Calculated properties

DFT (LDA) gives a (100)-oriented SiGeN2O surface (P21, monoclinic) (9.5 Å film) an electron affinity of 4.0 eV.
DFT-r2SCAN predicts that a (11-20)-oriented ordered Ga0.5Al0.5Sb surface (R3m, rhombohedral) (8.8 Å film) has an electron affinity of 4.0 eV.
DFT-PBE predicts that a (11-20)-oriented Ga5PAs2Sb2 surface (R3m, rhombohedral) (6.2 Å film) has an electron affinity of 4.7 eV.
DFT-PBEsol gives a nanosheet of BiSbTe3 an electron affinity of 4.4 eV.
DFT-PBE predicts that a nanosheet of Hf6Te5SeS6 has an electron affinity of 4.9 eV.
rSCAN predicts that a (11-20)-oriented wurtzite AlP surface (P63mc, hexagonal) (3.9 Å film) has an electron affinity of 3.7 eV.
DFT-PBE gives the (11-20) surface of Na2TaNbO6 (sodium tantalum niobium oxide) (R-3, rhombohedral) (5.5 Å film) an electron affinity of 2.5 eV.
DFT-PBEsol gives the (001) surface of InSe (indium selenide) (Pnnm, orthorhombic) (10.3 Å film) an electron affinity of 4.8 eV. In the lab, InSe (layered, R3m) shows an electron affinity of 4.45 eV (few layers).
DFT-PBEsol gives the (111) surface of Mg2OsH6 (magnesium osmium hydride) (Fm-3m, cubic) (3.8 Å film) an electron affinity of 1.5 eV.
PBE+D3 gives a (010)-oriented Al6As5P surface (Cm, monoclinic) (6.0 Å film) an electron affinity of 5.0 eV.
HSE06@PBE gives a (001)-oriented rock-salt NaF surface (Fm-3m, cubic) (9.4 Å film) an electron affinity of 1.0 eV.
HSE06@PBE predicts that the (111) surface of Cs2HfCl6 (cesium hafnium chloride) (Fm-3m, cubic) (11.9 Å film) has an electron affinity of 2.0 eV.